Relaxed structures from a DFT study of interstitial Ru in SiC (F-43m)

They can include metastable forms and reference structures, such as a clean host or a free molecule. Learned potentials proposed many of the starting structures, and made any amorphous part.

A periodic cell (C36RuSi36), relaxed in r2SCAN:
73
Lattice="0 -4.3567 8.7134 8.7134 0 4.3567 -4.3567 8.7134 0" pbc="T T T"
Si -4.352 8.702 0.008
C 1.103 1.075 1.093
C -1.083 3.253 1.094
Si 2.218 -0.018 2.157
Si 0.018 2.182 2.185
Si 2.195 4.343 2.193
Si -2.164 4.37 2.152
Si 0.019 6.529 2.185
C 1.189 -1.192 3.188
C -1.081 1.071 3.235
C 3.26 1.056 3.277
C 1.107 3.248 3.267
C -1.065 5.42 3.262
C 3.271 5.437 3.28
C 1.097 7.613 3.275
Si 0.127 -0.193 4.199
Si 2.181 2.17 4.349
Si 0.029 4.338 4.338
Si 4.358 -0.026 4.362
Si 6.543 2.138 4.398
Si 4.324 4.348 4.383
Si -2.131 6.495 4.364
Si 2.185 6.534 4.36
C 5.45 5.438 5.419
C 3.275 -1.111 5.453
Ru -1.083 1.083 5.454
C 1.136 1.071 5.453
C 5.441 1.06 5.47
C -1.074 3.295 5.456
C 3.243 3.259 5.453
C -3.257 5.44 5.456
C 1.099 5.44 5.453
C 3.275 7.615 5.45
Si 4.321 2.167 6.52
Si 2.213 4.38 6.548
Si 0.006 6.528 6.547
Si 4.362 6.513 6.51
Si 0.019 -2.181 6.571
Si 2.193 -0.024 6.551
Si 6.529 -0.04 6.55
Si -2.176 4.346 6.568
Si 0.133 2.35 6.711
C 5.357 3.348 7.543
C 1.111 -1.1 7.639
C 5.436 -1.099 7.637
C 3.272 1.082 7.638
C -3.263 3.263 7.635
C -1.076 5.438 7.637
C 3.274 5.474 7.631
C -1.07 1.089 7.669
C 1.192 3.348 7.721
Si 6.427 2.357 8.55
Si 2.193 -2.185 8.721
Si 6.524 -2.167 8.708
Si 0.022 -0.027 8.722
Si 4.357 -0.018 8.723
Si -2.175 2.196 8.71
Si 0.013 4.376 8.747
Si 4.33 4.383 8.726
Si 2.227 2.176 8.756
C 5.456 -3.26 9.832
C 3.276 -1.103 9.818
C 7.63 -1.13 9.821
C 1.108 1.079 9.813
C 5.41 1.08 9.819
C -1.061 3.254 9.796
C 3.288 3.274 9.83
Si 4.328 -2.211 10.91
Si 4.363 2.187 10.919
Si 2.188 4.351 10.916
Si 6.419 -0.185 11.073
C 7.632 -3.275 11.999
C 5.361 -1.189 12.082
